Simulation summary

Within r2SCAN, monoclinic Ti2Zn2Al7 in C2/m is found to have a volume of 16.2 Å³/atom. ZrTaAlC in P63mc was studied in r2SCAN, where its volume equals 15.6 Å³/atom. tetragonal Ba2Pt4InBi3 in P-4m2 was studied in r2SCAN+rVV10, where its volume equals 25.5 Å³/atom. Within r2SCAN+rVV10, monoclinic C6H5FeO5S in C2/c is found to have a volume of 11.8 Å³/atom. LaCeO2S in P3m1 was studied in r2SCAN, where its volume equals 19.4 Å³/atom. Within r2SCAN+rVV10, trigonal Rb3Ag2CaCl9 in P-3m1 is found to have a volume of 27.3 Å³/atom. orthorhombic CaMg2Pt in Pnma was studied in r2SCAN, where its volume equals 22.3 Å³/atom. Within r2SCAN, tetragonal Ca8P5Cl in I-4 is found to have a volume of 23.9 Å³/atom. Within r2SCAN, orthorhombic Ca2PaH8 in Immm is found to have a volume of 10.2 Å³/atom. hexagonal Ag3Bi in P6_3/mmc was studied in r2SCAN, where its volume equals 20.5 Å³/atom. Within r2SCAN, tetragonal Mg2ZnIn in I4/mmm is found to have a volume of 20.0 Å³/atom. Within r2SCAN, trigonal Ba3Bi2InO9 in P-3m1 is found to have a volume of 15.7 Å³/atom. Within r2SCAN+rVV10, C30H28S2 in P-1 is found to have a volume of 9.6 Å³/atom. Experiment gives it a volume of 9.23 Å³/atom (123 K, diffraction). Within r2SCAN, La2PtZn in P21/m is found to have a volume of 26.4 Å³/atom. monoclinic C12H12CdCl2N2 in C2/c was studied in r2SCAN+rVV10, where its volume equals 10.7 Å³/atom. Within r2SCAN, La2Bi4O9 in P-3c1 is found to have a volume of 16.8 Å³/atom. triclinic C5H5ON3 in P-1 was studied in r2SCAN+rVV10, where its volume equals 9.2 Å³/atom. Measurements on C5H5ON3 (P-1) find a volume of 9.62 Å³/atom (122 K, diffraction). Tl3Ba2PaO6 in C2/m was studied in r2SCAN, where its volume equals 20.3 Å³/atom. Within r2SCAN+U+rVV10, Tl2VCl3F in Immm is found to have a volume of 23.9 Å³/atom. triclinic C15H19NO4 in P-1 was studied in r2SCAN+rVV10, where its volume equals 8.1 Å³/atom. Within r2SCAN+rVV10, monoclinic Rb2TlTeSe in P2_1/m is found to have a volume of 38.3 Å³/atom. Within r2SCAN, Cu2AgZn2 in C2/m is found to have a volume of 13.5 Å³/atom. Within r2SCAN+rVV10, monoclinic HfTa2Se6 in C2/m is found to have a volume of 23.0 Å³/atom. monoclinic Ag2SBr2 in C2/m was studied in r2SCAN+rVV10, where its volume equals 23.8 Å³/atom.